Y-123 (Y-123) | LDA | longitudinal velocity of sound 5.94 km/s | transverse sound velocity v$_t$ 3.19 km/s | θ$_{Debye}$ 453 K; vs experiment: longitudinal speed of sound = 4.2 km/s (ceramic, 300 K), transverse speed of sound = 2.6 km/s (ceramic, 300 K), Debye temperature = 383 K
calomel (dimercury dichloride) | LAK | ΔE$_f$ -0.70 eV/atom; vs experiment: formation enthalpy = -63.32 kcal/mol for Hg2Cl2 (298.15 K)
dipotassium sulfide (K$_2$S) (space group Fm-3m), r2SCAN+rVV10 optimized structure | B3LYP | calculated direct band gap 3.93 eV
tetragonal thallium monosulfide (space group I4/mcm) | PBEsol | ΔE$_f$ -0.21 eV/atom; vs experiment: formation enthalpy = -52.72 kJ/mol (298 K)
farringtonite (tribasic magnesium phosphate) | HSEsol | ΔE$_f$ -2.83 eV/atom; vs experiment: formation enthalpy = -3780 kJ/mol (powder, 298 K, tabulated thermochemical value)
ErPdSb (space group F-43m) | HSEsol | elastic modulus C$_{33}$ 172 GPa | elastic modulus C$_{44}$ 59.8 GPa | elastic modulus C$_{66}$ 59.8 GPa
rutile magnesium fluoride (space group P4$_2$/mnm) | vdW-DF2 | lattice parameter a 4.709 Å | cell parameter along the c axis 3.102 Å; vs experiment: a = 4.623, c = 3.052 Å (rutile, tetragonal, 300 K, synchrotron powder XRD)
thulium nickel borocarbide (space group I4/mmm) | revPBE | V/N 10.9 A^3/atom
NaB3O5 (space group P21/c) | vdW-DF3-opt2 | lattice parameter a 8.854 Å | cell parameter along the b axis 11.121 Å | cell parameter along the c axis 12.104 Å | unit cell parameter beta 89.90 °
tetragonal AGS | LDA (remark: the highest polar mode's) | long-wavelength transverse optical (TO) phonon frequency 362 cm^-1
La4InSbS9 (space group P41212) | revPBE+D3 | V/N 24.0 A^3/atom; vs experiment: volume = 24.90 Å³/atom (293 K, diffraction)
α-titanium aluminum carbide 312 | AM05 | longitudinal velocity of sound 8.97 km/s | transverse sound velocity v$_t$ 5.58 km/s | θ$_{Debye}$ 791 K; vs experiment: longitudinal speed of sound = 8.88 km/s (polycrystal, ultrasonic pulse-echo), transverse speed of sound = 5440 m/s, or 5.44 km/s (312 MAX phase), Debye temperature = 765 K (312 MAX phase, calorimetric)
TiAl3-type TaPd$_3$ | B3LYP | lattice parameter a 3.948 Å | cell parameter along the c axis 8.108 Å; vs experiment: a = 3.89 Å (TiAl3 type (DO22))
CeRh3 (space group Pm-3m) | HSE06+D3 | lattice parameter a 3.947 Å; vs experiment: a = 4.02 Å (Cu3Au type)
lanthanum orthophosphate (LaPO$_4$) (space group P2$_1$/c) | RPBE, Reuss's bound, as under hydrostatic pressure | bulk modulus B$_0$ 80 GPa; vs experiment: bulk modulus = 117 GPa (polycrystal)
Cs$_2$HgSn$_3$Se$_8$ (space group P2$_1$2$_1$2$_1$), r2SCAN+rVV10 optimized structure | PBE0 | calculated direct band gap 2.52 eV; vs experiment: band gap = 1.96 eV (orthorhombic)